Simulation summary

[TPSS] Sc4As3Se (Pm-3m, No. 221): V/N = 20.4 Å^3/atom
[DFT (PBEsol)] HfPdCu4 (F-43m, No. 216): lowest q = 0 optical phonon frequency ν_opt (minus sign if imaginary) = 109.5 1/cm
[BEEF-vdW] SeS2 (C2), +1.5% uniaxial strain along [010], other dimensions held (remark: doubtful: it relaxed to a cell whose proportions differ from the given one's by over 8%): energy difference ΔE with respect to the unstrained lattice = 0.050 meV per atom, axial stress under uniaxial loading (tensile positive) = 0.092 GPa
[HSE06 hybrid DFT] TiWAl (Cmcm): ΔHf = -0.15 eV atom⁻¹
[LDA (VWN)] cubic CaTiO3 (Pm-3m, No. 221): calculated energy band gap = 1.82 eV [experiment: CaTiO3 (perovskite): band gap 3.5 eV (approximate value)]
[DFT-LDA] AgAuSn8 (C222, No. 21): ΔHf = -0.04 eV atom⁻¹
[SCAN] TiTaAu (P4/nmm, No. 129): density of states N(E) averaged over approximately EF ± 0.2 eV = 0.824 states/eV per atom
[HSE06+D3(BJ)] AlGaSnI6 (R3, No. 146), +1% uniaxial strain along [1-100]: calculated direct band gap = 2.830 eV, energy difference ΔE with respect to the unstrained lattice = 0.243 meV per atom, axial stress under uniaxial loading (tensile positive) = 0.195 GPa
[HSE12s+SOC] BaAlAu2Zn (I-4m2, No. 119): calculated energy band gap = 0.00 eV
[PBE0] InAl3P2SbAs (Cm): V/N = 24.3 Å^3/atom
[PET-OMat-S (machine-learned potential)] HfMoPt4 (Pmmm, No. 47) (remark: without LO-TO splitting): highest phonon wavenumber at q = 0 (without LO–TO splitting) = 183 1/cm
[HSE06 hybrid DFT] W2S5O (C2/m, No. 12) (remark: doubtful: it relaxed to a cell whose proportions differ from the given one's by over 8%): ΔHf = -0.36 eV atom⁻¹
[r2SCAN meta-GGA] Sr2CaMgO4 (I-4m2, No. 119): ΔHf = -2.88 eV atom⁻¹
[vdW-DF3-opt2] SrNb2Au2 (I4/mmm, No. 139): ΔHf = -0.08 eV atom⁻¹
[DFT (PBEsol)] Sr2HFCl2 (P-4m2, No. 115): Voigt–Reuss–Hill shear modulus = 26.38 GPa, VRH-averaged elastic modulus E = 67.14 GPa, elastic modulus C11 = 87.60 GPa, elastic modulus C12 = 25.24 GPa, elastic modulus C13 = 36.91 GPa
[GAM] AgCuAl2Te4 (I-42m): ΔHf = 0.01 eV atom⁻¹
[PET-OMAD-S (machine-learned potential)] Ga5As3Se3 (Pmm2, No. 25) (remark: without LO-TO splitting): highest phonon wavenumber at q = 0 (without LO–TO splitting) = 275 1/cm
[r2SCAN+D3(BJ)] AuRhF4 (Cmmm) (remark: without LO-TO splitting): highest phonon wavenumber at q = 0 (without LO–TO splitting) = 515 1/cm
[DFT-LDA] MgCN2 (R-3m, No. 166), +2.25% biaxial strain in the (0001) plane: calculated energy band gap = 3.73 eV
[r2SCAN-L] Heusler MnCo2Si (Fm-3m, No. 225): V/N = 11.0 Å^3/atom [experiment: volume 11.09 Å³/atom (diffraction)]
[r2SCAN meta-GGA] PbGe3 (R-3m, No. 166), on the lattice of SnGe3 (remark: without LO-TO splitting): highest phonon wavenumber at q = 0 (without LO–TO splitting) = 280 1/cm
[DFT (PBEsol)] Zn2Pb2SeS3 (Pm, No. 6) (remark: without LO-TO splitting): highest phonon wavenumber at q = 0 (without LO–TO splitting) = 334 1/cm
[OFR2] MgIr2Sn2 (P-3m1, No. 164): density of states N(E) averaged over approximately EF ± 0.2 eV = 0.392 states/eV per atom
[DFT-LDA] BiMoN3 (Cmcm, No. 63), -3% biaxial strain in the (001) plane: energy difference ΔE with respect to the unstrained lattice = 25.69 meV per atom, mean biaxial stress (tension positive) = -10.57 GPa
[rVV10+U+SOC] ilmenite NiTiO3 (R-3), -0.5% uniaxial strain along [0001] (remark: not the ground state): highest spin moment of any atom = 1.765 μB, maximum absolute site-resolved orbital moment m_orb = 0.144 μB [experiment: unstrained NiTiO3 (ilmenite, R-3): ordered moment 2.25 μB (for Ni)]
[DFT (PBEsol)] MgZnGeS4 (I-4), -2.4% uniaxial strain along [110]: lowest q = 0 optical phonon frequency ν_opt (minus sign if imaginary) = 98.80 1/cm, average high-frequency dielectric constant = 5.867, long-wavelength index of refraction (isotropic average) = 2.422
[r2SCAN meta-GGA] LaTiPt2Ga (I-4m2, No. 119): ρph(300 K) in the ab plane = 47.88 μΩ cm, phonon-limited resistivity along the c axis at 300 K = 231.5 μΩ cm, electron-phonon coupling constant λ = 0.523, electron mean free path (EMFP) at 300 K = 2.868 nm
[DSH] SnSSe (P21/m, No. 11): calculated direct band gap = 2.003 eV
[rVV10] Nb3VO10 (Pm, No. 6): Γ-point frequency of the computational cell's topmost phonon branch = 953.7 1/cm
[HSE06 hybrid DFT] MgCd3Te3Se (R3m, No. 160): calculated direct band gap = 1.822 eV
[HSE06 hybrid DFT] PdAuNiSn2 (P3m1, No. 156): V/N = 18.2 Å^3/atom
[r2SCAN meta-GGA] AuNi2Zn (I-4m2, No. 119): density = 12.32 g/cm^3, average nearest-neighbor distance ⟨dNN⟩ = 2.612 Å, a = 3.754 Å, c-axis lattice parameter = 7.266 Å, average of the 12 shortest interatomic distances from the Ni site = 2.626 Å